At the MS2 level, LaCoO3 in R-3c (-1% biaxial strain in the (0001) plane) shows an average volume per atom of 10.8 Å³/atom. In the lab, unstrained LaCoO3 (Pm-3m) shows a volume of 11.15 Å³/atom (diffraction).